Calculated properties

With HSE06+D3(BJ), we obtain for YTaS4 in P2/m a computed lowest direct bandgap of 0.698 eV, an orientationally averaged effective hole mass (harmonic average) of 0.463 m0, an isotropic shear modulus μ (Hill approximation) of 32.15 GPa, an E_VRH of 77.73 GPa and a Voigt-Reuss-Hill Poisson ratio ν_VRH of 0.209.
Calculations on Cs4CdBi2Cl12 in R-3m with MS0 yield a computed lowest direct bandgap of 3.261 eV. Experiment gives it an optical gap of 3.2 eV (powder, diffuse reflectance).
Calculations on C8H6O4S2W in P-1 (at 1 GPa) with rVV10 yield a computed lowest direct bandgap of 1.560 eV.
With PBEsol+D3(BJ), we obtain for orthorhombic AlGaS3 in Cmc2_1 (-2.25% (010) biaxial strain) a computed lowest direct bandgap of 2.783 eV.
With B1WC, we obtain for orthorhombic ordered Ga0.5In0.5P0.5As0.5 in Pmm2 a computed lowest direct bandgap of 1.105 eV.
With DFT-HSE06, we obtain for tetragonal K2SeCl2Br4 in I4/m a computed lowest direct bandgap of 3.130 eV and an orientationally averaged effective hole mass (harmonic average) of 1.447 m0.
With DFT-PBEsol, we obtain for In6AlAs6P in R3m (-1% biaxial strain in the (0001) plane) (remark: doubtful: the gap is so narrow that the bands may be crossed or inverted) a computed lowest direct bandgap of 0.063 eV.
Calculations on rhombohedral Al2Ga3InN6 in R3 with PBEsol+D3 yield a computed lowest direct bandgap of 2.053 eV.